Calculated properties

| compound | space group | case | measured | method | result |
|---|---|---|---|---|---|
| lead indium sulfide PbIn2S4 | #62 | - | volume 22.13 Å³/atom (diffraction) | r2SCAN+rVV10 | volume 22.2 Å³/atom |
| silver zinc indium telluride AgZnInTe3 | #9 | (101) facet | - | r2SCAN+rVV10 | surface energy 0.41 J/m2 |
| cesium hafnium sulfide Cs2HfS3 | #63 | - | - | HSE06 | calculated band gap 2.93 eV |
| MnCuGa | P63/mmc | - | - | Meep, on r2SCAN+rVV10 | wire-grid extinction ratio at 365 nm 32.0 dB; wire-grid transmittance at 365 nm 67 % |
| lead scandium selenide PbSc2Se4 | #62 | - | - | r2SCAN+rVV10, averaged at 300 K | mean hole mass 1.01 mₑ |
| barium lead telluride BaPb3Te4 | #166 | - | - | r2SCAN+rVV10 | volume 36.4 Å³/atom |
| titanium niobium oxide Ti2NbO6 | #136 | - | - | r2SCAN+rVV10 | largest atomic moment 0.27 μB; magnetisation 0.12 T; size of the spin polarisation at Fermi level 88 %; lead of parallel spins over the best other order 11 meV per magnetic atom |
| lithium lanthanum titanium oxide LiLa3Ti2O9 | #14 | - | - | r2SCANh | net moment 0.00 μB/atom |